First-principles data

chalcopyrite SnZnAs2, (001) in-plane biaxial strain of -1%; PET-MAD-S 1.6 (machine-learned potential); average volume per atom: 25.1 Å3/atom; vs measured: unstrained SnZnAs2 (I-42d): volume = 25.04 Å³/atom (diffraction)
Hf2MoAg (P4/mmm); GGA-PBEsol; Debye characteristic temperature from elastic data: 255.4 K